Crystal  Space group  System  Method  Remark  Theoretical band-gap energy [eV]  experiment
rhombohedral PdCo3GeSi3  R3  +1% (0001) biaxial strain  PBEsol  -  0.00  -
monoclinic Au3CuIn4  P2/m  -  LDA  -  0.00  -
GeS  Pnma  on the lattice of GeSe  HSE06  -  2.11  unstrained GeS (orthorhombic layered alpha-GeS, Pnma): band gap 1.69 eV (0 K, optical absorption)
TiSnS4  -  2D sheet, under an in-plane biaxial strain of -3%  revPBE  -  0.00  -
Sn3Ge4Si3  Cm  -0.8% biaxial strain in the (100) plane  optB88-vdW  -  0.00  -
TaWMo2Se8  P-6m2  -0.5% biaxial strain in the (11-20) plane  LDA  -  0.00  -
monoclinic Sc5InN6  P2/m  +2% axial strain along [010] at fixed cross-section  PBE  -  0.52  -
hexagonal Zr3Si3N8  P-6  fixed Ge3Si3N8 cell  HSE06@PBE  doubtful: a control may not isolate what it is meant to, or may not be quite as described  2.15  -